tetragonal NiCuSn (space group I4/mmm) was studied in PET-OMAD-S (machine-learned potential) (remark: without LO-TO splitting), where its highest optical phonon frequency at Γ equals 235 cm-1. Within HSE12s, rhombohedral SrIrGe2 (space group R-3m) ((0001)-plane biaxial strain: +2.25%) (remark: without LO-TO splitting) is found to have a highest optical phonon frequency at Γ of 185 cm-1. cubic CaAg2In (space group Fm-3m) was studied in r2SCAN (remark: without LO-TO splitting), where its highest optical phonon frequency at Γ equals 198 cm-1. Within r2SCAN, rhombohedral PbGe3 (space group R-3m) (remark: without LO-TO splitting) is found to have a highest optical phonon frequency at Γ of 262 cm-1. Within rev-vdW-DF2, 2H-MoTe2 (space group P63/mmc) (-3% biaxial strain in the (0001) plane) (remark: without LO-TO splitting) is found to have a highest optical phonon frequency at Γ of 288 cm-1. Experimentally, unstrained MoTe2 (P63/mmc) has a highest zone-centre phonon of 290 cm⁻¹ (micro-Raman). HfTiRh6 (space group P4/mmm) was studied in PET-OMat-S (machine-learned potential) (remark: without LO-TO splitting), where its highest optical phonon frequency at Γ equals 217 cm-1. Cs2SnClBr5 (space group I4mm) (on the lattice of Cs2GeClBr5) was studied in PBEsol (remark: without LO-TO splitting), where its highest optical phonon frequency at Γ equals 270 cm-1. Within rVV10, triclinic AsPO2F6 (space group P-1) (P = 2 GPa) (remark: without LO-TO splitting) is found to have a highest optical phonon frequency at Γ of 1126 cm-1. Within PBEsol, trigonal BaIrRhO6 (space group P312) ([0001] axis strained uniaxially by -0.5%) (remark: without LO-TO splitting) is found to have a highest optical phonon frequency at Γ of 681 cm-1. Within SOGGA, rhombohedral In2Ga2AsP3 (space group R3m) (P = 1 GPa) (remark: without LO-TO splitting) is found to have a highest optical phonon frequency at Γ of 473 cm-1. Within PET-OMAD-S (machine-learned potential), rhombohedral Be3Hg2SSe4 (space group R3m) (remark: without LO-TO splitting) is found to have a highest optical phonon frequency at Γ of 599 cm-1. orthorhombic IrPdO4 (space group Cmmm) (under biaxial strain of +2.25% in the (001) plane, other dimensions fixed) was studied in HSE06 (remark: without LO-TO splitting), where its highest optical phonon frequency at Γ equals 685 cm-1. rhombohedral InGa2AlP4 (space group R3m) was studied in PBEsol (remark: without LO-TO splitting), where its highest optical phonon frequency at Γ equals 439 cm-1. rhombohedral LiScSn2O6 (space group R3) ([0001] axis strained uniaxially by -2.4%) was studied in rigid-ion Morse (force field) (remark: without LO-TO splitting), where its highest optical phonon frequency at Γ equals 808 cm-1. Within PET-OMat-S (machine-learned potential), monoclinic MgPb2HgTe4 (space group Pm) (remark: without LO-TO splitting) is found to have a highest optical phonon frequency at Γ of 232 cm-1. tetragonal V7Cr (space group I4/mmm) was studied in PET-MAD-S 1.6 (machine-learned potential) (remark: without LO-TO splitting), where its highest optical phonon frequency at Γ equals 260 cm-1. Within r2SCAN, chalcopyrite ZnSiN2 ((110)-plane biaxial strain: +1%) (remark: without LO-TO splitting) is found to have a highest optical phonon frequency at Γ of 878 cm-1. Within PBEsol, tetragonal HgZn4Te5 (space group I-4m2) (P = 4 GPa) (remark: without LO-TO splitting) is found to have a highest optical phonon frequency at Γ of 212 cm-1. Ga4P2AsSb (space group Pmm2) was studied in PET-MAD-S 1.6 (machine-learned potential) (remark: without LO-TO splitting), where its highest optical phonon frequency at Γ equals 339 cm-1. tetragonal Zn2Cu (space group P4/nmm) was studied in HISS (remark: without LO-TO splitting), where its highest optical phonon frequency at Γ equals 210 cm-1. monoclinic Pb2SiGe3 (space group Cm) was studied in LDA (remark: without LO-TO splitting), where its highest optical phonon frequency at Γ equals 371 cm-1. CaMg3Se4 (space group Cm) (at 2 GPa) was studied in r2SCAN (remark: without LO-TO splitting), where its highest optical phonon frequency at Γ equals 325 cm-1. tetragonal CaPd2GeSi (space group I4mm) was studied in PBEsol (remark: without LO-TO splitting), where its highest optical phonon frequency at Γ equals 339 cm-1. Within GFN1-xTB (tight binding), Ti2N (space group P-3m1) (remark: without LO-TO splitting) is found to have a highest optical phonon frequency at Γ of 365 cm-1. Within LDA, BeLiVO4 (space group I-4) (remark: without LO-TO splitting) is found to have a highest optical phonon frequency at Γ of 891 cm-1. YTeBr (space group Pmmn) (+2% biaxial strain in the (001) plane, other dimensions held) was studied in HSE06+D3 (remark: without LO-TO splitting), where its highest optical phonon frequency at Γ equals 193 cm-1. Within r2SCAN, Ba3As2Sb (space group P-62m) (remark: without LO-TO splitting) is found to have a highest optical phonon frequency at Γ of 196 cm-1. Within r2SCAN, Ni2In2Sb (space group P-3m1) (remark: without LO-TO splitting) is found to have a highest optical phonon frequency at Γ of 178 cm-1. 8H-ZnS ((11-20)-plane biaxial strain: -0.8%) was studied in r2SCAN (remark: without LO-TO splitting), where its highest optical phonon frequency at Γ equals 346 cm-1. Experiment gives unstrained ZnS (F-43m) a highest zone-centre phonon of 277 cm⁻¹ (Raman scattering at room temperature). Ti2InN (space group R3m) was studied in MACE-MPA-0 (machine-learned potential) (remark: without LO-TO splitting), where its highest optical phonon frequency at Γ equals 516 cm-1. Within r2SCAN, trigonal Rb2LiIrBr6 (space group P-3m1) ((11-20)-plane biaxial strain: -2.4%) (remark: without LO-TO splitting) is found to have a highest optical phonon frequency at Γ of 292 cm-1. rhombohedral Hg4Zn3Se2Te5 (space group R3m) ((11-20)-plane biaxial strain: +2.4%) was studied in Stillinger-Weber (force field) (remark: without LO-TO splitting), where its highest optical phonon frequency at Γ equals 290 cm-1.